Calculated properties

Q: What does HSE06 give for a 2D sheet of Ge2SbScSe5?
A: The calculated E_g^dir is 0.965 eV.

Task: estimate the PBEsol result for ordered Ge0.2Si0.8 (R3m, no. 160) (+3% [0001] uniaxial strain, lateral dimensions fixed).
Answer: calculated E_g^dir 1.266 eV

Task: estimate the HSE06@PBE result for ordered Sn0.5Ge0.25Si0.25O2 (P2/m, no. 10) (+4.5% biaxial strain in (001), no Poisson relaxation).
Answer: calculated E_g^dir 2.031 eV

Q: What does PBEsol give for vanadyl phosphate (C2/m, no. 12) (applied [010]–[100] shear of +1.5%)?
A: The calculated E_g^dir is 1.974 eV.

Q: What does PBE0@PBE give for α-calcium pentafluoroaluminate (C2/c, no. 15)?
A: The calculated E_g^dir is 10.18 eV.

Q: What does HSE03 give for ordered In0.5Ga0.5S (P-6m2, no. 187)?
A: The calculated E_g^dir is 1.751 eV.

Task: estimate the WC result for KLaHfPbO6 (F-43m).
Answer: calculated E_g^dir 2.591 eV

In the lab, unstrained SiO2 (P42/mnm) shows an optical gap of 8.75 eV (single crystal, 290 K, optical absorption threshold).
Q: What does HSE06@PBE give for silica (C2221, no. 20) (+3% uniaxial strain parallel to [001])?
A: The calculated E_g^dir is 7.458 eV.

In experiments on SnS2 (P-3m1), the smallest direct gap is 2.88 eV (CdI2 type (C6), direct transition, optical absorption).
Q: What does GW (G0W0 from PBE) give for berndtite (tin disulfide) (P-3m1, no. 164)?
A: The calculated E_g^dir is 2.610 eV.

As measured, unstrained MgGeO3 (Pbca) has an optical gap of 5.68 eV (polycrystal, 295 K, diffuse reflectance).
Q: What does PBEsol give for magnesium metagermanate (C2/m, no. 12) (+2% biaxial strain in (001), no Poisson relaxation)?
A: The calculated E_g^dir is 2.686 eV.

Task: estimate the r²SCAN result for ordered Cd0.5Mg0.5S0.5Se0.5 (Pmm2, no. 25).
Answer: calculated E_g^dir 2.170 eV

Measurements on Ga0.75Al0.25N (alloy, P63mc) find a band gap of 3.95 eV (film, 106 nm, 300 K, spectroscopic ellipsometry).
Q: What does GW (G0W0 from PBE) give for ordered Ga0.75Al0.25N (P-43m, no. 215) ((001) in-plane biaxial strain of +2%)?
A: The calculated E_g^dir is 3.367 eV.